First-principles data

Q: What does PBE0 give for scandium selenide (Sc2Se3) (Pnma) (-2% biaxial strain in the (100) plane)?
A: The calculated band gap is 1.7 eV.
Measurements on unstrained Sc2Se3 (Fddd) find a band gap of 2.13 eV.

Task: estimate the DFT-r2SCAN result for La2Ni2In (P4/mbm) (+1.5% shear strain between [110] and [001]).
Answer: calculated band gap 0.0 eV
When unstrained La2Ni2In (P4/mbm) is measured, the band gap is 0 eV (a metal, no gap).

Task: estimate the PBE0@PBE result for wurtzite ZnSe (P63mc).
Answer: calculated band gap 3.1 eV
Experiment gives it a band gap of 2.8 eV (wurtzite, 300 K, direct).

Task: estimate the DFT-r2SCAN result for monoclinic CoSb2 (P21/c).
Answer: calculated band gap 0.0 eV
Experiment gives it a band gap of 0.17 eV (thermal gap).

Q: What does DFT-PBE give for magnesium telluride (MgTe) (P63/mmc)?
A: The calculated band gap is 0.7 eV.
Measurements on MgTe (phase not stated) find a band gap of 3.49 eV.

Task: estimate the DFT-PBEsol result for ordered Sc0.25Ga0.5Al0.25N (Pm).
Answer: calculated band gap 2.6 eV

Q: What does HSE06@PBE give for tungsten oxide (WO3) (P1)?
A: The calculated band gap is 4.5 eV.
In the lab, WO3 (P21/c) shows a band gap of 2.7 eV.

Q: What does DFT-r2SCAN give for Cd2AsI (P-6m2) (at 0.5 GPa)?
A: The calculated band gap is 0.0 eV.

Task: estimate the DFT-PBEsol result for Ba2TiSnO6 (Pmm2) (+0.5% uniaxial strain along [001]).
Answer: calculated band gap 1.7 eV

Task: estimate the B3LYP result for HfTeF2 (P4/mmm) (+2% biaxial strain in the (001) plane, other dimensions held).
Answer: calculated band gap 1.0 eV

Task: estimate the DFT-PBE result for chalcopyrite CuGaTe2 (I-42d).
Answer: calculated band gap 0.2 eV
As measured, it has a band gap of 1.24 eV (300 K, p-type).

Q: What does DFT-PBE give for 4H-Si?
A: The calculated band gap is 0.6 eV.
In the lab, Si (diamond structure, Fd-3m) shows a band gap of 1.12 eV.